HSE predicts that Ga$_{2}$Al$_{2}$As$_{3}$Sb in P3m1 has an energy of formation of -0.45 eV per atom.
GGA-PBEsol gives the Sm-Ag-Pb compound SmAgPb in P6$_{3}$mc ([1$\bar{1}$00]–[0001] shear strain: +1.5%) a net moment of 1.91 μB per atom.
HSE gives potassium gold phosphide (K$_{5}$AuP$_{2}$) in R$\bar{3}$m an elastic constant C33 of 55.17 GPa, an elastic constant C44 of 5.07 GPa, a Poisson's ratio (Hill average) of 0.317, a longitudinal speed of sound in a polycrystal of 3.318 km/s, a transverse speed of sound in a polycrystal of 1.718 km/s and an elastic Debye temperature of 183.5 K.
GGA-PBEsol predicts that iron oxide (Fe$_{2}$O) in P$\bar{3}$m1 has a density of states within about 0.2 eV of the Fermi level of 0.842 states/eV per atom, a mean Fermi velocity of 2.647 10⁵ m/s, a spin polarisation near the Fermi level of -77.71 % and a largest spin moment on one atom of 3.068 μB.
PET-MAD-S 1.6 (machine-learned potential) predicts that LaAgSbF in P4/nmm (uniaxially strained by -1% along [001]) has a volume of 21.4 Å³ per atom.
LDA gives V$_{2}$NbSe$_{4}$Te$_{2}$ in P$\bar{6}$m2 (remark: doubtful: the smearing may have much effect on the result) a density of states within about 0.2 eV of the Fermi level of 1.118 states/eV per atom, a spin polarisation near the Fermi level of -13.19 % and a largest spin moment on one atom of 0.458 μB.
OFR2 predicts that tungsten ruthenium cobalt silicide (W$_{2}$RuCo$_{2}$Si$_{4}$) in P3m1 has a calculated band gap of 0.20 eV.
PET-OMat-S+D3(BJ) (machine-learned potential) predicts that C$_{18}$H$_{18}$Cl$_{2}$N$_{2}$O$_{2}$ in P$\bar{1}$ has a volume of 9.9 Å³ per atom. As measured, C18H18Cl2N2O2 (P-1) has a volume of 10.47 Å³/atom (295 K, diffraction).